Calculated properties

delafossite AgInO2 (R-3m), +2.4% uniaxial strain along [1-100], other dimensions held | GLLB-SC | computed electronic band gap: 1.32 eV [measured: unstrained AgInO2 (α, delafossite, R-3m): band gap 1.9 eV]
In2S2Te (I41md) | WC | enthalpy of formation: -0.47 eV/atom
wurtzite BP (P6$_{3}$mc, #186), +3% uniaxial deformation along [11$\bar{2}$0] | DFT (PBEsol) | lowest zone-centre optic mode frequency (negative when imaginary): 206.4 cm^-1 | isotropic average of the lattice thermal conductivity tensor at 300 K: 356.2 W/m-K | κ$_{lat}$ ⊥ c at 300 K: 371.0 W/m-K | phonon thermal conductivity along the c-axis at 300 K: 326.8 W/m-K | average lattice thermal conductivity of the isotopically pure crystal at 300 K: 384.4 W/m-K [measured: unstrained BP (F-43m): thermal conductivity 350 W/(m K) (300 K), thermal conductivity 540 W/(m K); unstrained BP (zincblende, F-43m): thermal conductivity 4.6 W/(cm K), or 460 W/(m K)]
PdMn$_{7}$ (Fm$\bar{3}$m, #225), -1% equibiaxial strain in (001) | PBEsol+SOC | maximum local spin moment: 0.405 μ_B | largest orbital moment magnitude on any atom: 0.006 μ_B
ordered Mg$_{0.5}$Zn$_{0.5}$ZrBi (Imma, #74) | optB86b-vdW | near-Fermi-level density of states (DOS, window half-width ≈ 0.4 eV): 0.477 states/eV per atom
Pt$_{2}$Si (I4/mmm, #139) | optB88-vdW (remark: without LO-TO splitting) | maximum zone-center phonon frequency (no LO-TO splitting): 324 cm^-1
SrInAgSe3 (Cmcm), on the lattice of SrYAgSe3 | DFT (PBEsol) (remark: without LO-TO splitting) | maximum zone-center phonon frequency (no LO-TO splitting): 178 cm^-1
Ba$_{2}$ZnIn$_{3}$ (Cm, #8) | PET-MAD-S 1.6 (machine-learned potential) | volume per atom: 30.5 Å³/atom
YIn$_{4}$GaN$_{6}$ (C2/m, #12) | RS-DDH | computed direct gap E$_{g}$,dir: 0.895 eV
Zr$_{3}$IrCoNiAl$_{3}$ (P$\bar{6}$, #174) | LDA (VWN) | near-Fermi-level density of states (DOS, window half-width ≈ 0.2 eV): 0.531 states/eV per atom
ordered Zr$_{0.5}$Ti$_{0.5}$Ge$_{0.5}$Si$_{1.5}$ (C2, #5) | HSE06 hybrid DFT | volume per atom: 15.6 Å³/atom
CaIn$_{2}$PbCl$_{6}$ (R3, #146) | DD-r2SCANH | computed electronic band gap: 5.34 eV
LaYNiCu (Amm2, #38) | DFT (PBEsol) | enthalpy of formation: -0.26 eV/atom
InSbS$_{3}$ (Cmc2$_{1}$, #36) | DFT-LDA | enthalpy of formation: -0.48 eV/atom
Al$_{2}$SiS (I$\bar{4}$2d, #122), -1% uniaxial deformation along [100] | PET-MAD-S 1.6 (machine-learned potential) | volume per atom: 21.5 Å³/atom
KCdSbBrCl$_{5}$ (P1, #1) | LAK (remark: doubtful: it includes the strain energy of another functional's geometry) | enthalpy of mixing ΔH$_{mix}$ from the P312 end members KCdSbCl$_{6}$ and KCdSbBr$_{6}$: -0.142 meV/atom
PbZn$_{4}$Se$_{3}$Te$_{2}$ (R3m, #160) | N12 | volume per atom: 27.2 Å³/atom
SnMn$_{2}$S$_{6}$ (P$\bar{3}$m1, #164) | DFT-LDA | maximum local spin moment: 2.892 μ_B
ordered RbNa$_{0.5}$Li$_{0.5}$ZnO$_{2}$ (Cm, #8) | MACE-MPA-0 (machine-learned potential) | elastic-constant Debye temperature T$_{D}$: 300.6 K
Ba2N2Br (C2/c), -2.4% uniaxial strain along [100] | r2SCAN meta-GGA | maximum first-shell bond length around bromine: 3.423 Å | mean transverse normal strain: 0.873 %
Pb$_{2}$NiF$_{6}$ (P$\bar{3}$, #147) | BEEF-vdW | volume per atom: 14.6 Å³/atom
AuAl (P213), on the lattice of PtAl | HSE06 hybrid DFT | near-Fermi-level density of states (DOS, window half-width ≈ 0.2 eV): 0.157 states/eV per atom
Bi$_{2}$Si$_{2}$O$_{7}$ (C2/m, #12), at p = 6 GPa | r2SCAN+D3(BJ)-ATM | lowest zone-centre optic mode frequency (negative when imaginary): 64.05 cm^-1 | mean high-frequency relative permittivity: 4.062 | static refractive index n(0) averaged over directions: 2.015
hexagonal La2O3 (P-3m1), +3.6% shear strain between [0001] and [11-20] | PET-MAD-S 1.6+D3(BJ) (machine-learned potential) | E$_{strained}$ − E$_{unstrained}$: 3.585 meV/atom | shear stress: 2.024 GPa